DFT results

crystal	space group	system	method	remark	result	experimental value
trigonal Ga₃As₂Sb	P3m1	-	DFT (LDA)	-	K_0 66 GPa	-
beta-germanium monotelluride	-	-	DFT-PBEsol	-	lattice parameter a 5.902 Å; crystal density 6.470 g/cm3; average nearest-neighbor distance 2.951 Å	a = 6.02 Å (cubic), density 6.16 g/cm³ (cubic, 298 K)
Sn3SSe5	R3	+1.5% biaxial strain in the (0001) plane, other dimensions held	PBE+D3(BJ)	-	computed energy band gap 0.4 eV	unstrained Sn3SSe5 (alloy, P-3m1): optical gap 1.41 eV (300 K, piezoreflectance)
orthorhombic AlB₃P₄	Imm2	-	DFT-r2SCAN	-	computed E_g^dir 1.150 eV	-
Si5CGe4	R3m	+3% uniaxial strain along [1-100], other dimensions held	DFT-r2SCAN	-	average nearest-neighbor distance 2.277 Å; shortest C–neighbor distance in the first coordination shell 2.019 Å; distance from carbon to the furthest atom in its first coordination sphere 2.393 Å	-
rhombohedral AlIn₄P₂As₃	R3m	-	DFT-PBE	-	average volume per atom 27 Å³/atom	-
trigonal TiLaSO₆	P312	-	MACE-MPA-0 (machine-learned potential)	-	ΔH_f -2.4 eV/atom	-
tetragonal Sc₂YLaO₆	I-42m	-	rSCAN	doubtful	direction-averaged hole mass m_h (harmonic mean) 1.047 mₑ	-